Crystal & Space group & System & expt. & Functional & Remark & Result \\
\hline
rhombohedral TiCo$_{2}$Al$_{2}$ & R3m, no. 160 & - & - & GGA-PBEsol & - & cell length a 2.740 Å; unit cell dimension c 29.98 Å; ρ 5.613 g/cc; average nearest-neighbour interatomic distance 2.465 Å; Co–neighbour distance averaged over the 12 closest atoms 2.606 Å \\
trigonal InGaAs$_{2}$ & P3m1, no. 156 & periodic 2/2 multilayer & - & r²SCAN & - & V/N 26 Å³/atom \\
Ir4In3Pb3 & P2/c & 2 + 2 superlattice & - & OFR2 & doubtful: it includes the strain energy of another functional's geometry & E$_{form}$ 0.0 eV per atom \\
monoclinic Mg$_{2}$TiGeO$_{6}$ & C2/m, no. 12 & periodic 1/1 multilayer & - & GGA-PBEsol & - & V/N 9 Å³/atom \\
ZrRhPdAg & Pmmm & - & - & SOGGA & - & R at 589 nm 61.83 %; n(589 nm) 6.035; Im(ñ) at 589 nm 3.708; n(193 nm) 1.208; Im(ñ) at 193 nm 2.022 \\
monoclinic CuAl$_{2}$Ru$_{2}$ & P2/c, no. 13 & periodic 2/2 multilayer & - & r²SCAN & - & ρ 7.875 g/cc; average nearest-neighbour interatomic distance 2.530 Å; cell length a 6.599 Å; b lattice parameter 5.337 Å; unit cell dimension c 9.057 Å; conventional unit cell angle β 122.3 ° \\
Mn2Ga2Se5 & - & sheet, two layers, parallel, Se over Se & - & HSE & - & net magnetic moment μ 1.1 Bohr magnetons per atom \\
Ti2Ni & I4/mmm & - & Ti2Ni (Fd-3m): volume 15.11 Å³/atom (diffraction) & HSE & - & V/N 14 Å³/atom \\
1T-ZrTe2 & P-3m1 & - & formation enthalpy -294.1 kJ/mol (powder, 298.15 K, fluorine combustion calorimetry) & r2SCAN+D3(BJ) & - & E$_{form}$ -1.1 eV per atom \\
tetragonal Cd$_{2}$SiGeN$_{4}$ & I-4, no. 82 & periodic 1/1 multilayer & - & LDA & - & conduction-band effective mass 0.23 m_0 \\
tetragonal BaHI (barium hydride iodide) & P4/nmm, no. 129 & - & - & r²SCAN & - & calculated band-gap energy 3.2 eV \\
cubic Mn (manganese metal) & Im-3m, no. 229 & - & - & BEEF-vdW & - & D(E) averaged from about 0.4 eV below to about 0.4 eV above E$_{F}$ 2.204 states/eV per atom \\